Formula, Symmetry, System, Functional, Remark, Result, observed
CrPb4, Im-3m, -, MACE-MPA-0 (machine-learned potential), not the ground state, G_Hill 11.16 GPa; Young's modulus (Voigt–Reuss–Hill average) 29.91 GPa; second-order elastic constant C11 67.95 GPa; second-order elastic constant C12 12.67 GPa; second-order elastic constant C44 5.43 GPa; Voigt-Reuss-Hill Poisson ratio ν_VRH 0.340, -
Al6N2P3As, P3m1, -, HSE06, without LO-TO splitting, highest phonon wavenumber at q = 0 (without LO–TO splitting) 755 1/cm, -
ZrRuCuZn, Pmmm, -, HSE06, without LO-TO splitting, highest phonon wavenumber at q = 0 (without LO–TO splitting) 225 1/cm, -
InGa3Al2P2As4, P1, -, r2SCAN, -, density ρ 4.489 g/cm^3; avg. NN distance r_NN 2.414 Å; lattice parameter a 6.942 Å; b lattice parameter 6.943 Å; cell length c 6.944 Å; average distance from Ga to its 4 nearest neighbors 2.432 Å, -
potassium lanthanum sulfide (KLaS2), R-3m, "+3% strain along [1-100], no Poisson relaxation", DD-RSH-CAM+SOC, -, theoretical band gap E_g 4.24 eV, "KLaS2 (R-3m): band gap 3.82 eV (doped, band edge in photoluminescence excitation)"
PbMg2SiAs4, I-4, -, PBEsol, -, cell volume per atom 26.1 Å^3/atom, -
ZnCu2Sc3, P4/mmm, [110] axis strained uniaxially by -1%, PBEsol, without LO-TO splitting, highest phonon wavenumber at q = 0 (without LO–TO splitting) 236 1/cm, -
GaAlCr6N2, Fm-3m, -, PBEsol, -, D(E) averaged from about 0.2 eV below to about 0.2 eV above E_F 1.003 states/eV per atom; G_Hill 126.8 GPa; Young's modulus (Voigt–Reuss–Hill average) 327.0 GPa; second-order elastic constant C11 517.6 GPa; second-order elastic constant C12 130.5 GPa; second-order elastic constant C44 94.87 GPa, -
TiZrTe4, P2/m, "+5.4% shear, axes [010] and [100]", HSEsol, -, theoretical band gap E_g 0.00 eV, -
In6NP4As, R3, biaxially strained by -2% in the (0001) plane, r2SCAN, -, strain-induced change in total energy 9.525 meV per atom; direction-averaged in-plane stress σ_ip (positive for tension) -3.253 GPa, -
AuPt, Pm-3m, -, PBEsol, -, D(E) averaged from about 0.2 eV below to about 0.2 eV above E_F 0.767 states/eV per atom; mean Fermi velocity ⟨v_F⟩ 4.777 10⁵ m/s, -
Al2In4NSbAs4, Pm, -, PBE0-1/3, -, cell volume per atom 24.7 Å^3/atom, -
HgP2, Pna21, +1.5% uniaxial strain along [001], r2SCAN, -, strain-induced change in total energy 1.073 meV per atom; applied uniaxial stress (σ > 0 for tension) 1.004 GPa, -
AlZn3Cu4, I4/mmm, -, r2SCAN, -, formation enthalpy -0.15 eV atom⁻¹, -
alpha-Bi2SeO5, -, biaxially strained by -1.6% in the (100) plane, rVV10, -, strain-induced change in total energy 2.944 meV per atom; direction-averaged in-plane stress σ_ip (positive for tension) -1.830 GPa, -
Ga2Au3Ba, P6/mmm, -, HSE06, without LO-TO splitting, highest phonon wavenumber at q = 0 (without LO–TO splitting) 159 1/cm, -
PtLaSb, I4_1md, -, MACE-MPA-0 (machine-learned potential), -, formation enthalpy -1.16 eV atom⁻¹, -
CoTa2, I4/mcm, biaxially strained by -2% in the (110) plane, r²SCAN+SOC, "doubtful: the average over energy may be far from the value at the Fermi level itself, and can even change the other way", D(E) averaged from about 0.2 eV below to about 0.2 eV above E_F 0.798 states/eV per atom, -
HfZrSe2Te2, P-6m2, -, rVV10, -, cell volume per atom 28.6 Å^3/atom, -
Al2In4AsPSb4, C2, -, r2SCAN, -, formation enthalpy -0.29 eV atom⁻¹, -
Al3InAs4, Pmm2, with the lattice vectors of InAl3P4, HSE06, -, theoretical minimum direct energy gap 1.835 eV, -
Sn5S2Te3, Cm, -, PBEsol, -, formation enthalpy -0.35 eV atom⁻¹, -
C54 titanium disilicide, -, -, PBEsol, -, D(E) averaged from about 0.4 eV below to about 0.4 eV above E_F 0.365 states/eV per atom, -
LaLiSTe, R-3m, +0.75% biaxial strain in the (10-10) plane, r2SCAN, -, cell volume per atom 28.1 Å^3/atom, -
hexagonal tungsten carbide, P-6m2, [0001] axis strained uniaxially by +2.4%, PBEsol, -, cell volume per atom 10.5 Å^3/atom, unstrained WC (P-6m2): volume 10.38 Å³/atom (diffraction)
Cu3PtTa2, R-3m, -, r2SCAN, -, lattice parameter a 4.880 Å; cell length c 12.34 Å; density ρ 14.63 g/cm^3; avg. NN distance r_NN 2.590 Å, -
Zr3CdN4, I4/mmm, -, HSE06, -, D(E) averaged from about 0.2 eV below to about 0.2 eV above E_F 0.215 states/eV per atom, -
Ti5Mo, Cmmm, on the lattice of V5Mo, LDA (VWN), -, D(E) averaged from about 0.2 eV below to about 0.2 eV above E_F 1.405 states/eV per atom, -
YInS2, P63/mmc, -, r2SCAN, -, min. optical phonon freq. at Γ (imag. as negative) 32.11 1/cm, -
Ta2WSnS8, P3m1, -, vdW-DF-cx, doubtful: it includes the strain energy of another functional's geometry, formation enthalpy -0.85 eV atom⁻¹, -
LiFeF6, P312, on the lattice of LiRuF6, GAM, -, magnetic moment 0.38 Bohr magnetons per atom, -
Zn2SSe, I41/amd, at 2 GPa, r2SCAN, without LO-TO splitting, highest phonon wavenumber at q = 0 (without LO–TO splitting) 272 1/cm, -